* Rh2VSn (I4/mmm): PBE0 cell length a 4.192 Å, unit-cell parameter c 6.933 Å [expt.: a = 4.062, c = 7.291 Å (tetragonally distorted Heusler)]
* TlAsSe2 (P21/c): PBE+D3 cell length a 6.213 Å, b lattice parameter 23.563 Å, unit-cell parameter c 12.356 Å, ∠(a, c) 108.39 °
* Rb$_{3}$Sb$_{2}$Br$_{9}$ (#164): vdW-DF-cx cell length a 7.778 Å, unit-cell parameter c 9.626 Å [expt.: a = 7.939, c = 9.718 Å (diffraction)]
* B20 MnSi (#198): rev-vdW-DF2 cell length a 4.504 Å [expt.: a = 4.557 Å (cubic)]
* V$_{6}$BaO$_{11}$ (#194): MS2 cell length a 5.815 Å, unit-cell parameter c 13.279 Å
* sigma-phase AlTa$_{2}$: r²SCAN cell length a 9.905 Å, unit-cell parameter c 5.196 Å [expt.: a = 9.828, c = 5.232 Å (Nb2Al type)]
* Bi2Ge3O9 (P63/m): HSE06+D3 cell length a 6.955 Å, unit-cell parameter c 9.799 Å [expt.: a = 7.006, c = 9.786 Å (diffraction)]
* orthorhombic BaI2 (Pnma): HSE cell length a 8.931 Å, b lattice parameter 5.413 Å, unit-cell parameter c 10.785 Å [expt.: a = 8.922, b = 5.304, c = 10.695 Å (quoted from Brackett et al., on the paper's own axes)]
* Mn$_{7}$SiO$_{12}$ (#142): revPBE+D3 (remark: D3 may have made this false) cell length a 9.558 Å, unit-cell parameter c 18.731 Å [expt.: a = 9.408, c = 18.668 Å (diffraction)]
* B2 InPd: B3LYP cell length a 3.331 Å [expt.: a = 3.25 Å (B2)]
* Au$_{2}$Zr (#139): LAK cell length a 3.628 Å, unit-cell parameter c 9.025 Å [expt.: a = 3.544, c = 8.732 Å (MoSi2 type)]
* double perovskite Cs2NaFeCl6 (Fm-3m): rev-vdW-DF2 cell length a 10.302 Å [expt.: a = 10.278 Å (30 K, neutron powder diffraction)]